Calculated properties

CuOTl in I4̄m2, no. 119 (temperature: 600, bands: hse06, carriers: electrons, doping: 19) was studied in phonons at Γ and the response to a field (r²SCAN+U), where its static permittivity, as AMSET was given it equals 13.5 and its polar phonon's effective energy equals 22 meV.
Sn5SeS4 in Cmc21 (temperature: 300) was studied in Boltzmann equation in PET-MAD, on a structure that the potential relaxed and DFT didn't, where its share of the lattice thermal conductivity that is tunnelling between modes at 300 K by the Boltzmann equation in a learned potential equals 12.41 %, its share of the heat-carrying phonons' scattering that is by four-phonon collisions at 300 K by the Boltzmann equation in a learned potential equals 9.2 %, its free path beyond which half of the heat is carried at 300 K by the Boltzmann equation in a learned potential equals 22.4 nm, its lattice thermal conductivity along a at 300 K by the Boltzmann equation in a learned potential equals 3.03 W/(m K), its lattice thermal conductivity along b at 300 K by the Boltzmann equation in a learned potential equals 0.79 W/(m K) and its lattice thermal conductivity along c at 300 K by the Boltzmann equation in a learned potential equals 1.84 W/(m K).
Al₂GeTe in I4̄2d, no. 122 (carriers: holes, per-atom: 0.1) was studied in DFT (r2SCAN), where its superconducting temperature with 0.1 holes per atom in r2SCAN equals 2.6 K, its superconducting temperature by anisotropic theory with 0.1 holes per atom in r2SCAN equals 2.6 K, its electron-phonon coupling λ with 0.1 holes per atom in r2SCAN equals 0.60 and its logarithmic mean energy of the phonons that couple with 0.1 holes per atom in r2SCAN equals 12.0 meV.
Zr5ReOs4 in R-3m was studied in DFT-PBEsol, where its net moment equals 0.00 μB/atom.
Within r²SCAN+rVV10, Mg₂SnO₄ (magnesium orthostannate) in Cmmm, no. 65 (temperature: 300) is found to have a lattice thermal conductivity along c at 300 K by the Boltzmann equation in r2SCAN of 13.44 W/(m K).
Within DFT (r2SCAN), Mg5Al6O14 in Pmma is found to have a volume of 9.4 Å³/atom.
Within r²SCAN+rVV10, Be2Si2C3 in I-4m2 is found to have a shear modulus of 219 GPa and a Young's modulus of 495 GPa.
C₂Si₂Zn in R3̄m, no. 166 was studied in hybrid DFT (HSE06), where its energy of formation equals 0.12 eV/atom.
Within DFT (r2SCAN), the Ru₄SnTa₂Zn(011̄8) surface in R3̄m, no. 166 is found to have a surface energy of 2.49 J/m2.
Within DFT (r2SCAN), F₁₂P₂Sn in Fd3̄m, no. 227 is found to have a quadrupole splitting of ¹¹⁹Sn of 0.03 mm/s.
Sr₂Nb₂O₇ (strontium pyroniobate) in Ima2, no. 46 was studied in DFT (r2SCAN), where its volume equals 13.9 Å³/atom. In the lab, Sr2Nb2O7 (Cmc21) shows a volume of 13.58 Å³/atom (diffraction).
AsCsO₈TiW in P3, no. 143 (temperature: 300) was studied in hybrid DFT (HSE06), where its lattice thermal conductivity in its best direction at 300 K by the Boltzmann equation in HSE06 equals 1.04 W/(m K), its mean lattice thermal conductivity with one isotope of each element at 300 K by the Boltzmann equation in HSE06 equals 0.83 W/(m K), its share of the heat-carrying phonons' scattering that is by four-phonon collisions at 300 K by the Boltzmann equation in HSE06 equals 33.5 %, its free path beyond which half of the heat is carried at 300 K by the Boltzmann equation in HSE06 equals 2.2 nm, its lattice thermal conductivity along a at 300 K by the Boltzmann equation in HSE06 equals 1.04 W/(m K) and its lattice thermal conductivity along b at 300 K by the Boltzmann equation in HSE06 equals 1.04 W/(m K).
BaCdGeS4 in Ama2 was studied in r²SCAN+rVV10, where its calculated band gap equals 2.73 eV. In experiments on BaCdGeS4 (orthorhombic, Fdd2), the band gap is 2.58 eV.
Within r²SCAN+rVV10, Al₂BeSe₄ in I4̄, no. 82 is found to have a shear modulus of 34 GPa and a Young's modulus of 85 GPa.
Within DFT (r2SCAN), the (100) surface of FeIrSb5Te in C2/m (no spin) is found to have a surface energy of 0.86 J/m2.
Within hybrid DFT (HSE06), indium β-alumina (Al₁₁InO₁₇) is found to have an energy of formation of -3.01 eV/atom.